Calculated properties

ordered Ge0.5Si0.5O2 (space group Cc), +1.6% biaxial strain in the (001) plane, other dimensions held by PBE0@PBE → calculated lowest direct bandgap 6.760 eV
Tl2BiAsSnS6 (space group P3) by SCAN → calculated lowest direct bandgap 1.167 eV
Zn2STe (space group P3m1) by WC → calculated lowest direct bandgap 0.327 eV
ordered Mg0.5Cd0.5Se (space group P3m1) by PBE → calculated lowest direct bandgap 1.312 eV
SbSeS (space group C2/m) by HSE06 → calculated lowest direct bandgap 1.440 eV
WMo3Se4Te4 (space group Imm2) by rVV10 → calculated lowest direct bandgap 0.929 eV
ordered Sn0.5Si0.5O2 (space group Cmmm), +1.5% biaxial strain in the (010) plane by GW (G0W0@PBE) → calculated lowest direct bandgap 3.638 eV
β-Ge3N4, +1.5% biaxial strain in the (0001) plane, other dimensions held by PBE+D3(BJ) → calculated lowest direct bandgap 1.782 eV
ordered ZnS0.5Se0.5 (space group P3m1), +0.75% biaxial strain in the (0001) plane by HSE06@PBE → calculated lowest direct bandgap 2.549 eV
MoSSe (space group P3m1), +1% biaxial strain in the (0001) plane, other dimensions held by HSE06@PBE → calculated lowest direct bandgap 1.050 eV
Lu4GaNbO10 (space group Cc) by PBE → calculated lowest direct bandgap 3.496 eV
MgCdZn2S4 (space group P3m1), +1.5% uniaxial strain along [11-20] by PBE0@PBE → calculated lowest direct bandgap 3.276 eV
cristobalite-type BPO4 (space group I-4), -2% biaxial strain in the (001) plane by HSE06@PBE → calculated lowest direct bandgap 9.586 eV
PbPtBr6 (space group R-3m) by PBE → calculated lowest direct bandgap 1.182 eV
Sc5InN6 (space group C2/m) by HSE06 → calculated lowest direct bandgap 1.562 eV
LiGaO2 (space group P4mm) by HSE06 → calculated lowest direct bandgap 2.054 eV; vs measured: LiGaO2 (Pna21): band gap 5.6 eV (powder, optical band gap)